Calculated properties

Within DFT (PBEsol), AgCuSn [F-43m, cubic] (lattice parameters set to AgCuAl values) is found to have an average nearest-neighbor distance of 2.525 Å and an average distance from the Sn site to its 4 nearest neighbors of 2.525 Å.

Within DFT (PBEsol), GaAl2P2As [P3m1, trigonal] is found to have a lowest optical-branch frequency at the BZ center (negative for an imaginary mode) of 68.82 cm^-1, a κ_l,avg (300 K) of 36.57 W m⁻¹ K⁻¹, a 300 K lattice thermal conductivity (LTC) transverse to the c axis of 41.98 W m⁻¹ K⁻¹, a lattice contribution to the c-axis thermal conductivity at room temperature of 25.75 W m⁻¹ K⁻¹ and an average lattice thermal conductivity of the isotopically pure crystal at room temperature of 37.01 W m⁻¹ K⁻¹.

Within DFT (PBEsol), BaAlGeH [P3m1, trigonal] is found to have a calculated bandgap of 0.65 eV.

Ni3Sn-type ZrNi3 was studied in PW91, where its calculated bandgap equals 0.00 eV.

Within PET-OMAD-S (machine-learned potential), rocksalt MgO is found to have an atomic volume of 9.4 Å^3/atom. Experiment gives it a volume of 9.34 Å³/atom (300 K, diffraction).

wurtzite ZnS [P63mc, hexagonal] was studied in PET-OMAD-S (machine-learned potential) (remark: without LO-TO splitting), where its ω_max(Γ) equals 337 cm^-1. Experimentally, ZnS (F-43m) has a highest zone-centre phonon of 278 cm⁻¹ (at 16 K, by Raman scattering).

Within SCAN, MgCd2Se3 [P3m1] is found to have a calculated bandgap of 1.45 eV.

ZrMoN2 [P-6m2, hexagonal] was studied in DFT (PBEsol) (remark: without LO-TO splitting), where its ω_max(Γ) equals 542 cm^-1.

Within DFT (PBEsol), ordered Mg0.5Zn0.5Se [P3m1, trigonal] is found to have an incompressibility of 55 GPa.

cubic K3Bi (lattice parameters set to K3Sb values) was studied in WC (remark: doubtful), where its directional harmonic mean hole mass ⟨1/m_h*⟩⁻¹ equals 0.249 mₑ.

Within r2SCAN meta-GGA, RuCu2Al [P-3m1, trigonal] is found to have a stiffness matrix element C33 of 335.4 GPa, a stiffness matrix element C44 of 68.25 GPa, a Drude plasma energy ħω_p averaged over directions of 5.785 eV, a basal-plane Drude plasma energy ħω_p of 6.234 eV, a Drude ħω_p (c-axis component) of 4.760 eV and a bulk resistivity × MFP, directional mean of 7.842 10⁻¹⁶ Ω m².

Within GW (G₀W₀@PBE), CaBe2P2 [P-3m1] is found to have a calculated min. direct gap of 2.514 eV.

Within DFT (PBEsol), CaCuS2 [P4/mmm] is found to have an average band velocity magnitude at E_F of 7.085 10⁵ m/s.

Within r2SCAN meta-GGA, hcp Sc [P63/mmc] (-3% uniaxial strain along [0001]) is found to have a phonon-limited in-plane resistivity ρ_ab at room temperature of 69.27 μΩ cm, a phonon contribution to the c-axis resistivity at room temperature of 28.53 μΩ cm, a λ_ep of 0.570 and an electron mean free path λ (300 K) of 2.189 nm. Experimentally, unstrained Sc (hcp, P63/mmc) has a resistivity of 30 μΩ cm (along c, 298 K). Experimentally, unstrained Sc (α, hcp (A3), P63/mmc) has a resistivity of 64.2 μΩ cm (in the basal plane, 298 K).

Within MACE-MPA-0 (machine-learned potential), TiAgNiAl [P4mm] is found to have a lowest optical-branch frequency at the BZ center (negative for an imaginary mode) of 93.87 cm^-1.

Within DFT (PBEsol), AlB2-type ZrB2 [P6/mmm, hexagonal] ((11-20)-plane biaxial strain: -2.4%, cell clamped out of plane) is found to have a calculated bandgap of 0.00 eV.

MgNiAs [F-43m, cubic] was studied in PET-OMAD-S (machine-learned potential), where its Voigt–Reuss–Hill shear modulus equals 43.07 GPa, its Young's modulus E in the Hill approximation equals 113.7 GPa, its stiffness matrix element C11 equals 159.3 GPa, its stiffness matrix element C12 equals 78.35 GPa, its stiffness matrix element C44 equals 44.90 GPa and its Voigt-Reuss-Hill Poisson ratio ν_VRH equals 0.320.

Within DFT-LDA, SrGaSnH [P3m1, trigonal] is found to have a calculated min. direct gap of 0.694 eV.

Na2F [P-3m1, trigonal] was studied in r2SCAN meta-GGA, where its electron-phonon resistivity at 300 K equals 5.0 μΩ cm.

MoTi2N3 [I4/mmm, tetragonal] was studied in PET-OMAD-S (machine-learned potential), where its atomic volume equals 9.5 Å^3/atom.

Within rVV10, B1 TiC ((110)-plane biaxial strain: +1.6%, cell clamped out of plane) is found to have a calculated bandgap of 0.00 eV.

Within DFT (PBE), W5Nb3 [R32, rhombohedral] is found to have an average DOS within approximately ±0.2 eV of the Fermi level of 0.779 states/eV per atom.

InGa2P3 [I-4m2, tetragonal] (lattice parameters set to InGa2As3 values) was studied in DFT (PBEsol), where its directional harmonic mean hole mass ⟨1/m_h*⟩⁻¹ equals 0.086 mₑ.

Within RPBE, PdTe2 [P-3m1, trigonal] ((0001)-plane biaxial strain: +2.4%) is found to have an average DOS within approximately ±0.2 eV of the Fermi level of 0.500 states/eV per atom, an average band velocity magnitude at E_F of 5.997 10⁵ m/s, a strain energy of 9.181 meV atom⁻¹ and an average in-plane stress (tensile positive) of 2.375 GPa.

RbLuTe2 [R-3m, rhombohedral] was studied in r2SCAN meta-GGA, where its directional harmonic mean hole mass ⟨1/m_h*⟩⁻¹ equals 0.323 mₑ.

ordered AlP0.75As0.25 [P-4m2, tetragonal] (lattice parameters set to Ga4P3As values) was studied in HSE06@PBE, where its calculated bandgap equals 2.05 eV.

Within LDA+SOC, NiCuAl2 [P4/mmm, tetragonal] (lattice parameters set to RuCuAl2 values) is found to have an average DOS within approximately ±0.2 eV of the Fermi level of 0.276 states/eV per atom and an average band velocity magnitude at E_F of 8.359 10⁵ m/s.

Within DFT (PBE), rocksalt CaO (+3% strain along the [001] axis, no transverse cell relaxation) is found to have a strain energy of 7.041 meV atom⁻¹ and a uniaxial stress (+ tensile, − compressive) of 4.911 GPa.

Sc2GaN3 [I4/mmm] was studied in DFT (PBEsol), where its atomic volume equals 10.7 Å^3/atom.

rutile SnO2 was studied in DFT (PBEsol), where its lowest optical-branch frequency at the BZ center (negative for an imaginary mode) equals 102.9 cm^-1, its κ_l,avg (300 K) equals 38.61 W m⁻¹ K⁻¹, its 300 K lattice thermal conductivity (LTC) transverse to the c axis equals 32.41 W m⁻¹ K⁻¹, its lattice contribution to the c-axis thermal conductivity at room temperature equals 50.99 W m⁻¹ K⁻¹ and its average lattice thermal conductivity of the isotopically pure crystal at room temperature equals 40.69 W m⁻¹ K⁻¹. As measured, it has a thermal conductivity of 30.3 W/(m K) (ceramic, 311 K, 98% SnO2, bulk density 6.62 g/cm3), a thermal conductivity of 55 W/(m K) (rutile, in the basal plane) and a thermal conductivity of 51.4 W/(m K) (tetragonal, single crystal, along c, 298 K, laser flash).

Within DFT-LDA, AgAuI2 [I4/mcm] is found to have an atomic volume of 25.1 Å^3/atom.

Within DFT (PBEsol), L12-ordered CuAu3 (lattice parameters set to LiAu3 values) is found to have an average nearest-neighbor distance of 2.816 Å and an average distance from the Cu site to its 12 nearest neighbors of 2.816 Å.